Calculated properties

Calculations on InBe2AgTe4 (No. 82) with r2SCAN+rVV10 yield a density ρ of 5.73 g/cc, an energy above the lowest-energy combination of other phases of 22 meV/atom and a cohesive energy Ec of 3.32 eV/atom.

With HSE06 hybrid DFT, we obtain for SnWO4 (P213) a magnetization M of 0.00 μB per atom.

Calculations on a Pd6SiSb(210) slab (No. 26) with r2SCAN meta-GGA yield a surface energy per unit area of 1.19 J m⁻².

With HSE06 hybrid DFT, we obtain for Ga3O4F (Pnnm) a theoretical energy gap of 4.81 eV.

With r2SCAN meta-GGA, we obtain for VTa3O (No. 8) a shear modulus G of 101 GPa and a tensile modulus of 263 GPa.

Calculations on a neutral vacancy on the O sublattice in Ac3TlO3 (No. 12) with r2SCAN+rVV10 yield a total magnetic moment change ΔM upon vacancy formation of 0.00 μB.

With r2SCAN+rVV10, we obtain for In11Bi2Se16 (No. 166) a density ρ of 6.04 g/cc, an energy above the lowest-energy combination of other phases of 70 meV/atom, a cohesive energy Ec of 3.23 eV/atom and a DOS(EF) of 0.30 per eV per atom.

Calculations on LaO4N (No. 190) with r2SCAN meta-GGA yield a magnetization M of 0.00 μB per atom.

Calculations on scheelite-type Mo2BiNaO8 (No. 82) with r2SCAN+rVV10 yield a shear modulus G of 36 GPa and a tensile modulus of 94 GPa.

Calculations on CrScO3 (No. 161) with HSE06 hybrid DFT yield a volume of 10.5 Å³/atom.

With r2SCAN meta-GGA, we obtain for Ta5Cr2C5 (I4/mmm) an enthalpy of formation of -0.55 eV/atom.

Calculations on ThCuNS (No. 166) with r2SCAN meta-GGA yield a magnetization M of 0.00 μB per atom.

With r2SCAN meta-GGA, we obtain for Pt7Rh7Ru2Ta4 (No. 123) an enthalpy of formation of -0.55 eV/atom.

With r2SCAN meta-GGA, we obtain for a neutral Ga vacancy in MnGaN2 (I-42d) (Ga-rich) a defect formation enthalpy ΔHf of 3.25 eV.

With PBEsol against the same mixture relaxed again, we obtain for Hf5Si3 (No. 193) (compare: mixture) a PBEsol energy relative to the mixture of competing phases of 34 meV/atom.

With r2SCAN meta-GGA, we obtain for Ti12O25 (No. 8) a volume of 11.6 Å³/atom.

With r2SCAN meta-GGA, we obtain for MgGeAs2 (No. 122) a volume of 24.6 Å³/atom.

When AlZr3 (Pm-3m) is measured, the volume is 21.18 Å³/atom (diffraction). Calculations on L12 AlZr3 with r2SCAN meta-GGA yield a volume of 21.0 Å³/atom.

Calculations on the (001) surface of Y2Se3 (Fddd) with learned potential, on a structure that it relaxed and DFT didn't yield a MLIP adsorption energy of O (MLIP-relaxed structure, no DFT relaxation) of 0.82 eV, a MLIP adsorption energy of S (MLIP-relaxed structure, no DFT relaxation) of 0.17 eV and an oxygen adsorption energy minus sulfur adsorption energy from a machine-learning force field (MLFF), on an MLFF-optimised structure not optimised by DFT of 0.66 eV.

Calculations on BeI2 (Ibam) with HSE06+D3 yield a theoretical energy gap of 4.65 eV.

Calculations on RuCoTc2 (No. 63) with r2SCAN meta-GGA yield a density ρ of 11.44 g/cc, an energy above the lowest-energy combination of other phases of 32 meV/atom, a cohesive energy Ec of 5.90 eV/atom and a DOS(EF) of 0.51 per eV per atom.

Calculations on AlGaLi2O4 (No. 166) with r2SCAN meta-GGA yield a volume of 8.4 Å³/atom.

With HSE06 hybrid DFT, we obtain for Ni5Sb4O15 (No. 158) an enthalpy of formation of -1.42 eV/atom.

With r2SCAN meta-GGA, we obtain for AlTiSbO6 (Pnc2) a magnetization M of 0.00 μB per atom.

Calculations on Mg2RhCuSb2 (P-4m2) with r2SCAN meta-GGA yield a volume of 19.8 Å³/atom.

Calculations on interstitial H in AlGa2Pd2 (No. 164) with r2SCAN meta-GGA yield an Eb of one added H atom of -0.84 eV, a relaxation volume of one H interstitial of 3.4 Å^3 and a net spin moment change of the simulation cell after inserting one hydrogen atom of 0.00 μB.

With r2SCAN+rVV10, we obtain for Mg2Ca7Sb2Te6 (No. 164) a volume of 30.9 Å³/atom.

Calculations on the (01-13) surface of CaLa3Al6Th2O18 (P321) with r2SCAN+U yield a surface energy per unit area of 1.30 J m⁻².

With r2SCAN, with faces that a learned potential relaxed and DFT didn't, we obtain for Ga2Fe3Ca (No. 191) an energy of formation of a 5 nm nanocrystal based on surface slabs optimised with an ML potential instead of DFT of 0.095 eV/atom.

Calculations on a KB2C4N(001) slab (No. 2) with r2SCAN+rVV10 yield a surface energy per unit area of 0.52 J m⁻².

Calculations on MgNiZrTi3O10 (P2/m) with HSE06 hybrid DFT yield an enthalpy of formation of -2.99 eV/atom.

With r2SCAN meta-GGA, we obtain for interstitial H in Ga3Ni4Ge4 (No. 148) a net spin moment change of the simulation cell after inserting one hydrogen atom of 0.00 μB.